Computed values

Q: What does DFT (r2SCAN) give for petedunnite (CaZnSi₂O₆) (strained +1.5% in shear between [100] and [010])?
A: The mean nearest-neighbour (NN) spacing is 1.728 angstrom, the minimum distance from O to its nearest neighbors is 1.590 angstrom and the longest O bond length in the first coordination shell is 1.688 angstrom.

Task: estimate the DFT (PBE) result for Ni₆BGa₂ (No. 189).
Answer: formation energy from the elements -0.31 eV/atom

Q: What does DFT (PBEsol) give for Ti₅NiBSi₂ (No. 38) ((001) in-plane biaxial strain of +1%)?
A: The lattice parameter along the a axis is 3.358 angstrom, the lattice parameter b is 11.38 angstrom, the lattice parameter c is 6.422 angstrom, the mass density is 4.939 g/cm^3, the mean nearest-neighbour (NN) spacing is 2.388 angstrom and the minimum distance from B to its nearest neighbors is 2.121 angstrom.

Q: What does HSE06@PBE give for CaCdPI (No. 25) (under 1 GPa)?
A: The calculated E_gap is 1.96 eV.

Task: estimate the vdW-DF result for TaWSe₄ (No. 12) (+3% uniaxial deformation along [001]) (remark: doubtful).
Answer: DOS within ~0.4 eV of EF 0.454 states/eV per atom

Q: What does PET-OMAD-S (machine-learned potential) give for TiAl2 (Cmmm) (+1% uniaxial strain along [010])?
A: The softest optical mode frequency at q = 0 (negative if unstable) is 209.9 cm-1.

Task: estimate the DFT (r2SCAN) result for a sheet of CrOCl (+2.4% biaxial strain in its plane).
Answer: highest spin magnetic moment among all atomic sites 2.754 μ_B

Task: estimate the PET-MAD-S 1.6 (machine-learned potential) result for Ta₂CSi (No. 166).
Answer: incompressibility 207 GPa

Task: estimate the DFT (PBEsol) result for AgNaBr₂ (No. 166).
Answer: mass density 4.944 g/cm^3, mean nearest-neighbour (NN) spacing 2.876 angstrom, lattice parameter along the a axis 4.145 angstrom, lattice parameter c 19.68 angstrom and mean distance d_avg of the 6 nearest atoms from the Br site 2.902 angstrom

Task: estimate the PET-MAD-S 1.6 (machine-learned potential) result for WRh (P4/mmm).
Answer: softest optical mode frequency at q = 0 (negative if unstable) 148.2 cm-1

Q: What does DFT (PBE) give for MoP₂ (No. 12) ((001) in-plane biaxial strain of -1.5%)?
A: The calculated E_gap is 0.00 eV.
In experiments on unstrained MoP2 (orthorhombic Cmc21), the band gap is 0 eV (metallic, no gap).

Q: What does DFT (PBEsol) give for delafossite CuInO₂ (No. 166) ((101̄0) in-plane biaxial strain of +0.5%)?
A: The softest optical mode frequency at q = 0 (negative if unstable) is 125.2 cm-1.